DFT results

Within DFT-r2SCAN, tetragonal BaTe2 (I4/mcm) is found to have a theoretical density of 5.49 g/cm3, a formation energy with respect to competing phases of -16 meV per atom and an atomization energy per atom of 3.62 eV/atom.
cubic Al2Fe3O12Si3 (Ia-3d) was studied in r2SCAN+U, where its rigidity modulus equals 96 GPa and its Young modulus equals 245 GPa. Measurements on Al2Fe3O12Si3 (Ia-3d) find a shear modulus of 92.1 GPa (polycrystal, ultrasonic) and a Young's modulus of 241.8 GPa (almandine).
Within DFT-r2SCAN, MgB (P63/mmc) is found to have a magnetic moment of 0.00 μB per atom.
Within DFT-PBE, orthorhombic O7STe2 (Pmn21) is found to have a theoretical density of 4.23 g/cm3, a formation energy with respect to competing phases of -49 meV per atom and an atomization energy per atom of 4.10 eV/atom. When it is measured, the density is 4.61 g/cm³ (calculated from X-ray cell).
Ba2PdO3 (Immm) was studied in r2SCAN+rVV10, where its theoretical density equals 6.88 g/cm3, its formation energy with respect to competing phases equals -67 meV per atom and its atomization energy per atom equals 5.16 eV/atom.
Within r2SCAN+rVV10, OsSBr7 (Cm) is found to have a calculated E_g of 0.55 eV.
Within PBE+D3, orthorhombic HO2Rh (Pnnm) is found to have a theoretical density of 6.85 g/cm3.
Within r2SCAN+rVV10, trigonal GaI3Li (P-31m) is found to have a formation energy of -0.85 eV/atom.
LaYCu2Se4 (P3m1) was studied in DFT-r2SCAN, where its formation energy equals -1.43 eV/atom.
Within DFT-PBE, orthorhombic As2K2Pt (Cmcm) is found to have a formation energy of -0.51 eV/atom.
YMgSi (P-62m) was studied in DFT-r2SCAN, where its magnetic moment equals 0.29 μB per atom.
orthorhombic As2Mg2Mn (Ibam) was studied in DFT-PBE, where its theoretical density equals 4.34 g/cm3, its formation energy with respect to competing phases equals 22 meV per atom, its atomization energy per atom equals 3.04 eV/atom and its density of states at the Fermi level equals 0.01 per eV per atom.
Within r2SCAN with spin-orbit coupling, cubic F2Hg3S2 (I213) is found to have a spin splitting at the top of the valence band with the r2SCAN meta-GGA of 11 meV, a Rashba parameter at the VBM (r2SCAN) of 0.16 eV Å, a r2SCAN share of the spin texture along one axis near the VBM of 88 %, a r2SCAN overall share of valence-band-edge spins along a single axis of 33 % and a CBM spin splitting (r2SCAN) of 0.000 meV.
Within DFT-HSE06, tetragonal BaCO3 (P-421m) is found to have a volume of 13.8 Å³/atom. As measured, BaCO3 (Pnma) has a volume of 15.23 Å³/atom (diffraction).
orthorhombic Mg2Mn5Na5O14 (Cmcm) was studied in r2SCAN+rVV10 (remark: the magnetic order is undecided), where its maximum local magnetic moment equals 3.26 Bohr magnetons, its magnetisation μ_0M equals 0.00 T and its energy of the lowest non-ferromagnetic order relative to the ferromagnetic state equals -1 meV per magnetic atom.
Within DFT-PBE, monoclinic GdHO2 (P21/m) is found to have a theoretical density of 6.66 g/cm3, a formation energy with respect to competing phases of -24 meV per atom and an atomization energy per atom of 5.63 eV/atom.
monoclinic F4Gd3N2Na (C2/m) was studied in DFT-PBE, where its volume equals 14.8 Å³/atom.
trigonal Cu2LiMgP2 (P-3m1) was studied in DFT-PBE, where its volume equals 14.3 Å³/atom.
Within DFT-PBE, triclinic Cl7LuZr (P-1) is found to have a calculated direct band gap of 4.06 eV.
Within DFT-r2SCAN, tetragonal K3O8V (I-42m) (spin-unpolarized) is found to have a formation energy of -1.43 eV/atom.
tetragonal AgAu4CsRb4 (P4/mmm) was studied in DFT-r2SCAN, where its magnetic moment equals 0.00 μB per atom.
Within DFT-PBE, orthorhombic CRe (Pmma) is found to have a formation energy of 0.88 eV/atom.
rhombohedral CdHgO2 (R-3m) was studied in DFT-r2SCAN, where its calculated E_g equals 0.90 eV.
Within DFT-HSE06, rhombohedral Ca4P2Pt (R-3m) is found to have a magnetic moment of 0.00 μB per atom.